Simulation summary

## orthorhombic NiSc (#62), nonmagnetic calculation
DFT-r2SCAN results
volume: 16.3 Å3/atom
expt.: NiSc (Pm-3m): volume 15.94 Å³/atom (diffraction)

## NaGe2N3 (Cc)
DFT-r2SCAN results
volume: 12.1 Å3/atom

## monoclinic Cd4PCl5 (#12)
r²SCAN+rVV10 results
net magnetization: 0.00 Bohr magnetons per atom

## trigonal Cd2EuP2 (#164)
DFT-r2SCAN results
formation energy: -0.76 eV/atom